First-principles data

formula; space group; system; method; remark; result; measured
ordered AlSe0.5S0.5; R3m; -; LDA; -; computed direct band gap 2.335 eV; -
CuBeGe2As4; I-42m; -; PET-OMat-S (machine-learned potential); -; lowest Γ-point phonon frequency excluding acoustic modes (imaginary reported as negative) 76.39 cm⁻¹; -
CrRbF6; R-3; under biaxial strain of -1.2% in the (0001) plane; HSE06; -; net magnetic moment μ 0.12 μB per atom; -
scheelite zirconium germanate; -; -; HSE06; without LO-TO splitting; ω_max(Γ) 807 cm⁻¹; highest zone-centre phonon = 802 cm⁻¹ (powder, Raman spectroscopy)